| compound | symmetry | case | measured | functional | remark | result |
|---|---|---|---|---|---|---|
| CoAuCuIn | F4̄3m, #216 | - | - | DFT-LDA | - | formation energy per atom 0.05 eV per atom |
| Na₆BiSbO₈ | P2, #3 | - | - | GGA-PBE | - | CBM effective mass 0.42 m_0 |
| ordered Ga₀.₂Al₀.₈P | Cm, #8 | - | - | GGA-PBEsol | doubtful | CBM effective mass 0.33 m_0 |
| ZnO (zinc monoxide) | R3̄m, #166 | - | ZnO (P63mc): volume 11.90 Å³/atom (298 K, diffraction) | PBE+D3(BJ) | - | cell volume per atom 10.0 Å³ per atom |
| V2Ir3Cu3 | P-4m2 | - | - | MS2 | - | electronic density of states near the Fermi level (within about 0.2 eV) 0.632 states/eV per atom; spin polarization P close to the Fermi level 62.97 %; maximum atom-resolved spin moment 1.243 Bohr magnetons |
| 2H-MoTe2 | P63/mmc | -1% biaxial strain in the (0001) plane | - | DFT-LDA | - | energy difference ΔE with respect to the unstrained lattice 2.627 meV per atom; mean in-plane normal stress in the tension-positive convention -1.721 GPa |
| MgCdC12 | P6/mmm | at 5 GPa | - | GGA-PBE | doubtful | electronic density of states near the Fermi level (within about 0.4 eV) 0.144 states/eV per atom |
| ordered MgS₀.₅Se₀.₅ | Pmn2₁, #31 | - | - | GGA-PBE | - | cell volume per atom 24.9 Å³ per atom |
| CdZn5O6 | P31m | - | - | MACE-MPA-0 (machine-learned potential) | - | formation energy per atom -1.49 eV per atom |
| BaCdSb₂ | I4/mmm, #139 | (001) plane strained biaxially by -1.5% | - | RPBE | - | cell volume per atom 33.6 Å³ per atom |
| Cu2SeSO8 | Amm2 | -2% biaxial strain in the (001) plane | - | GGA-PBEsol | - | cell volume per atom 11.2 Å³ per atom |
| In2Ga3Sb5 | R3m | - | - | SevenNet-l3i5 (machine-learned potential) | without LO-TO splitting | top zone-centre optical mode 176 cm-1 |